Computed values

compound & symmetry & functional & remark & formation energy [eV/atom] & expt. \\
\hline
Ca$_{2}$CdO$_{3}$ & P$\bar{3}$m1 & GGA-PBEsol & - & -2.40 & - \\
Ge$_{4}$S$_{7}$Te & Pm & rVV10 & - & -0.23 & - \\
CaMg2NBi & P4/mmm & GGA-PBEsol & - & -0.76 & - \\
Sr$_{2}$IrNi$_{2}$ & Immm & r²SCAN & - & -0.13 & - \\
ordered Ga$_{0.25}$Al$_{0.25}$In$_{0.5}$Sb$_{0.25}$As$_{0.75}$ & Pmm2 & HSE06 & - & -0.37 & - \\
Ga2TeSe & Pm & r2SCAN+D3(BJ) & - & -0.54 & - \\
MoSTe & P-6m2 & SevenNet-0 (machine-learned potential) & doubtful: it includes the strain energy of another functional's geometry & -0.55 & - \\
TiTaMoRu$_{3}$ & P3m1 & r2SCAN+SOC & - & -0.28 & - \\
Sc2GeSe4 & R-3m & MACE-MPA-0+D3(BJ) (machine-learned potential) & - & -0.65 & - \\
Sn$_{2}$STe$_{3}$ & Cm & r²SCAN & doubtful: it includes the strain energy of another functional's geometry & -0.18 & - \\
Y$_{2}$TeSe & P4mm & MACE-MPA-0 (machine-learned potential) & - & -1.52 & - \\
ZnTa$_{2}$O$_{6}$ (zinc tantalate) & C2/m & MACE-MPA-0 (machine-learned potential) & - & -2.65 & - \\
In$_{4}$AlPN$_{4}$ & Imm2 & HSE06 & doubtful: it includes the strain energy of another functional's geometry & -0.13 & - \\
LiSrTlCl$_{6}$ & P312 & r²SCAN & - & -1.73 & - \\
ZnHg2Cu3 & P-3m1 & HSE06 & - & 0.03 & - \\
Ni$_{6}$SnSb & P$\bar{6}$m2 & GGA-PBEsol & - & -0.20 & - \\
Nb$_{3}$CoIr$_{2}$Al$_{6}$ & Cmmm & OFR2 & - & -0.59 & - \\
HfTi5In2 & Cmmm & r2SCAN+D3(BJ)-ATM & - & -0.17 & - \\
TiWGe2Si2 & C2 & GGA-PBEsol & - & -0.36 & - \\
Ca$_{2}$IrInN & P4/mmm & HSE06 & - & -0.52 & - \\
CdHg$_{2}$S$_{3}$ & Cc & HSE06 & - & -0.43 & - \\
ZrIn$_{2}$ & Fddd & HSE06 & - & -0.13 & ZrIn2 (I41/amd): formation enthalpy = -114.6 kJ/mol (298 K, drop solution calorimetry in liquid aluminium) \\
Ti4AlSn & C2/m & r²SCAN & - & -0.32 & - \\
ScZrRh$_{2}$ & Fm$\bar{3}$m & GGA-PBEsol & - & -0.88 & - \\
LaNi$_{2}$Ga$_{5}$ & Immm & r2SCAN+rVV10 & - & -0.58 & - \\
Ga$_{2}$Te$_{3}$ (gallium(III) telluride) & Cc & r²SCAN & - & -0.39 & Ga2Te3 (F-43m): formation enthalpy = -199 kJ/mol (298 K, calorimetry) \\
CsAuHgTe2 & Cmme & optB88-vdW & - & -0.51 & - \\
BaRh2Si & R-3m & GGA-PBEsol & - & -0.58 & - \\
Ba4AsBr5 & Immm & HSE06 & - & -2.22 & - \\
LaNbAl4 & F-43m & MACE-MPA-0 (machine-learned potential) & - & -0.26 & - \\
SrAl2HfO6 & R3 & MACE-MPA-0 (machine-learned potential) & - & -3.23 & - \\
Hf$_{3}$CP$_{2}$ & Immm & HSE06 & - & -1.18 & - \\